Calculations on La4PTe2S (P2/m) with DFT (r2SCAN) yield a lattice constant a of 7.522 Å, a lattice constant b of 4.355 Å, a lattice constant c of 7.818 Å, a density of 5.985 g/cm³, a mean distance to the nearest neighbour of 3.038 Å and a β of the conventional cell of 108.8 °.
With DFT (r2SCAN), we obtain for tetragonal Ti5RuFe4 (P4/mmm, #123) (+2.4% uniaxial strain along [110]) a lattice constant a of 2.991 Å, a lattice constant c of 14.78 Å, a density of 7.086 g/cm³, a mean distance to the nearest neighbour of 2.544 Å, a shortest distance from Ru to its first shell of neighbours of 2.595 Å and a longest distance from Ru to its first shell of neighbours of 2.654 Å.
Calculations on tetragonal Ir5CoAl4 (P4/mmm, #123) (+0.5% biaxial strain in the (001) plane) with DFT (PBEsol) yield a lattice constant a of 2.986 Å, a lattice constant c of 14.89 Å, a density of 14.11 g/cm³, a mean distance to the nearest neighbour of 2.565 Å, a shortest distance from Al to its first shell of neighbours of 2.546 Å and a longest distance from Al to its first shell of neighbours of 3.025 Å.
With HSE06+D3, we obtain for monoclinic C8H6S2 (P21/c, #14) (-0.75% uniaxial strain along [001]) a lattice constant a of 8.607 Å, a lattice constant b of 5.816 Å, a lattice constant c of 8.120 Å, a density of 1.445 g/cm³, a mean distance to the nearest neighbour of 1.195 Å and a shortest distance from H to its first shell of neighbours of 1.079 Å. Measurements on C8H6S2 (P21/c) find a = 7.734, b = 5.729, c = 8.933 Å (single crystal, 133 K, single-crystal X-ray diffraction, on the paper's own axes).
With DFT (PBEsol), we obtain for MnCo2Ge (Fm-3m) (-1% biaxial strain in the (111) plane) a lattice constant a of 5.628 Å, a density of 9.147 g/cm³, a mean distance to the nearest neighbour of 2.428 Å, a shortest distance from Co to its first shell of neighbours of 2.427 Å, a longest distance from Co to its first shell of neighbours of 2.466 Å and a strain normal to the (111) plane of 0.656 %. Experiment gives unstrained MnCo2Ge (L2_1, Fm-3m) a = 5.75 Å.
With DFT (r2SCAN), we obtain for orthorhombic CuAuSn8 (C222, #21) (-0.8% biaxial strain in the (010) plane) a lattice constant a of 6.357 Å, a lattice constant b of 12.09 Å, a lattice constant c of 6.383 Å, a density of 8.193 g/cm³, a mean distance to the nearest neighbour of 2.791 Å and a shortest distance from Au to its first shell of neighbours of 2.882 Å.
With DFT (r2SCAN), we obtain for cubic Sc2GeSe4 (Fd-3m, #227) a lattice constant a of 11.31 Å, a density of 4.388 g/cm³ and a mean distance to the nearest neighbour of 2.667 Å.
Calculations on monoclinic Nb10Mo (C2/m, #12) (at 4 GPa) with DFT (r2SCAN) yield a lattice constant a of 13.41 Å, a lattice constant b of 4.652 Å, a lattice constant c of 7.051 Å, a density of 8.901 g/cm³, a mean distance to the nearest neighbour of 2.771 Å and a shortest distance from Mo to its first shell of neighbours of 2.749 Å.
With DFT (r2SCAN), we obtain for orthorhombic bismuth vanadate (BiVO4) (Cmcm, #63) a lattice constant a of 5.900 Å, a lattice constant b of 8.782 Å, a lattice constant c of 7.430 Å, a density of 5.589 g/cm³ and a mean distance to the nearest neighbour of 1.814 Å. In the lab, BiVO4 (pucherite, Pbcn) shows a density of 6.57 g/cm³.
Calculations on orthorhombic Sc2Se2Te (Immm, #71) with hybrid DFT (HSE06) yield a lattice constant a of 3.970 Å, a lattice constant b of 5.366 Å, a lattice constant c of 12.66 Å, a density of 4.622 g/cm³, a mean distance to the nearest neighbour of 2.733 Å and a shortest distance from Te to its first shell of neighbours of 2.904 Å.
With DFT (r2SCAN), we obtain for post-perovskite CaRhO3 a lattice constant a of 3.114 Å, a lattice constant b of 9.815 Å, a lattice constant c of 7.296 Å, a density of 5.689 g/cm³ and a mean distance to the nearest neighbour of 2.062 Å. As measured, it has a = 3.101, b = 9.855, c = 7.264 Å (powder X-ray diffraction, on the paper's own axes).
Calculations on rhombohedral In4Ga2AlP7 (R3m, #160) (+1% uniaxial strain along [1-100]) with DFT (r2SCAN) yield a lattice constant a of 4.065 Å, a lattice constant c of 69.35 Å, a density of 4.258 g/cm³, a mean distance to the nearest neighbour of 2.430 Å, a shortest distance from P to its first shell of neighbours of 2.354 Å and a longest distance from P to its first shell of neighbours of 2.562 Å.